DFT results

Calculations on HgCd2ZnO4 in P3m1 with r²SCAN (remark: doubtful: it includes the strain energy of another functional's geometry) yield a formation energy of -1.01 eV per atom.
Calculations on Sn2LaNbO6 in C2/m with AM05 yield a formation energy of -2.25 eV per atom.
With PBE, we obtain for InB5P6 in Amm2 (remark: doubtful: it includes the strain energy of another functional's geometry) a formation energy of 0.30 eV per atom.
With r²SCAN, we obtain for GeBi2Se2Te2 in Imm2 a formation energy of -0.15 eV per atom.
With PBEsol, we obtain for Rh2Ni in P-3m1 a formation energy of 0.05 eV per atom.
With PET-MAD-S 1.6 (machine-learned potential), we obtain for SnSb2S2Te2 in I-4m2 a formation energy of -0.06 eV per atom.
Calculations on W2Mo2SeTe7 in Pm with PBEsol (remark: doubtful: it includes the strain energy of another functional's geometry) yield a formation energy of -0.22 eV per atom.
With rSCAN, we obtain for Pb4SSeTe2 in Pm (remark: doubtful: it includes the strain energy of another functional's geometry) a formation energy of -0.56 eV per atom.
With MACE-MPA-0 (machine-learned potential), we obtain for TiSi2O6 in C2/c a formation energy of -3.01 eV per atom.
Calculations on Ga2Al2PAs3 in R3m with PBE yield a formation energy of -0.43 eV per atom.
With PBEsol, we obtain for ZrSn3O8 in P2 a formation energy of -2.19 eV per atom.
Calculations on In3PAsBi in Imm2 with TPSS (remark: doubtful: it includes the strain energy of another functional's geometry) yield a formation energy of -0.05 eV per atom.
Calculations on NiGa2S2Se2 in C2 with SevenNet-l3i5 (machine-learned potential) yield a formation energy of -0.49 eV per atom.
Calculations on TlMnBO3 in P6_3/mmc with PBE+U yield a formation energy of -2.00 eV per atom.
Calculations on GeSe2 (germanium(IV) selenide) in Fdd2 with LDA (remark: doubtful: it includes the strain energy of another functional's geometry) yield a formation energy of -0.18 eV per atom. As measured, GeSe2 (P21/c) has a formation enthalpy of -102 kJ/mol (by combustion calorimetry in fluorine).
Calculations on In2Al2GaAs5 in C2 with PBEsol yield a formation energy of -0.31 eV per atom.